r2SCAN run on La2FePt3Si4 (space group P-4m2) finished: average iron spin moment with its induced spin polarisation included = 2.58 μ_B
r2SCAN run on In8AuPd6 (space group R-3) finished: compression modulus = 108 GPa
r²SCAN+rVV10 run on C8H20AlNO (space group P-1) finished: bulk/shear modulus ratio = 1.94, longitudinal elastic wave velocity (vl) = 3.98 km s⁻¹, transverse sound velocity = 2.20 km s⁻¹, average speed of sound = 2.45 km s⁻¹, Debye characteristic temperature = 363 K, κL,min = 1.2 W/(m·K)
r2SCAN run on Y2Au3Ga4Al (space group P-4m2) finished: unscreened Drude plasma frequency ħω_p = 4.99 eV, minimum principal-axis bare plasma energy ħω_p,min = 4.20 eV, first (lowest) plasmon energy = 13.95 eV, plasmonic figure of merit −ε′/ε″ at 633 nm = 0.05, absorptance averaged over the solar spectrum in the opaque limit = 42 %, T_vis of a 10 nm film = 24 %
r2SCAN run on orthorhombic Cu6La finished: average volume per atom = 14.9 Å³ per atom; vs observed: volume = 15.47 Å³/atom (diffraction)
r2SCAN run on Hf4SnC2Bi (space group P-6m2) finished: volume-specific absorption cross-section σ_abs/V of a small sphere in H₂O (400–700 nm) = 17 μm²/μm³, volume-specific absorption cross-section σ_abs/V of a small sphere in H₂O (700–1350 nm) = 5.9 μm²/μm³
r2SCAN run on Hf4PdN2 (space group Cmcm) finished: ε2^inter(0.5 eV) = 53, ε2^inter(0.75 eV) = 38, ε2^inter(1 eV) = 28, ε2^inter(1.25 eV) = 24, ε2^inter(1.5 eV) = 19, ε2^inter(2 eV) = 14
r2SCAN run on Bi2AuPd9 (space group P4/mmm) finished: ρλ product along the least favorable axis = 28.2 ×10⁻¹⁶ Ω m²